Simulation summary

HSE06 predicts that tetragonal In3Ir4Fe in P4/mmm (-1.2% (001) biaxial strain) has a theoretical band gap of 0.00 eV.

HSE06 predicts that tetragonal W2Zr3 in I4/mmm has a formation energy of 0.28 eV/atom.

LDA gives tetragonal holmium monoselenide in I4/mmm (under uniaxial strain of +3% in the [100] direction, other dimensions fixed) a magnetic moment of 0.00 μB/atom.

r²SCAN predicts that orthorhombic ZnSn2SSe2 in Cmc21 has a hole mass (harmonic mean over directions) of 0.731 m_e.

PET-MAD-S 1.6 (machine-learned potential) predicts that Ga2BiSb in P-4m2 (P-4m2 order with 17% unlike pairs) has a volume of 30.5 Å³/atom.

optB86b-vdW predicts that monoclinic GaAl3Ba2Se8 in Pm has an electron effective mass of 0.54 m_e.

SCAN+rVV10 gives orthorhombic Zn4La in Cmcm a density of states within about 0.2 eV of the Fermi level of 0.514 states/eV per atom.

PET-MAD-S 1.6 (machine-learned potential) gives Pd3Sn in Fm-3m a volume of 16.1 Å³/atom. Experimentally, Pd3Sn (Pm-3m) has a volume of 15.71 Å³/atom (diffraction).

HSEsol predicts that tetragonal Al8Ru2Ni3Rh3 in P4/mmm has a theoretical band gap of 0.00 eV.

r²SCAN gives LaOH in R-3m a shear modulus (Hill average) of 48.99 GPa, a Young's modulus (Hill average) of 124.4 GPa, an elastic constant C11 of 173.6 GPa, an elastic constant C12 of 70.49 GPa and an elastic constant C13 of 48.97 GPa.

MACE-MPA-0 (machine-learned potential) predicts that hexagonal AuNi3 in P63/mmc has an elastic constant C44 of 50.83 GPa, a Poisson's ratio (Hill average) of 0.346, a longitudinal speed of sound in a polycrystal of 4.425 km/s, a transverse speed of sound in a polycrystal of 2.146 km/s and an elastic Debye temperature of 307.6 K.

r²SCAN+D3(BJ) gives monoclinic C10H10Cl4N2Pt in C2/m (pressurized to 2 GPa) (remark: without LO-TO splitting) a highest zone-center phonon of 3262 cm-1.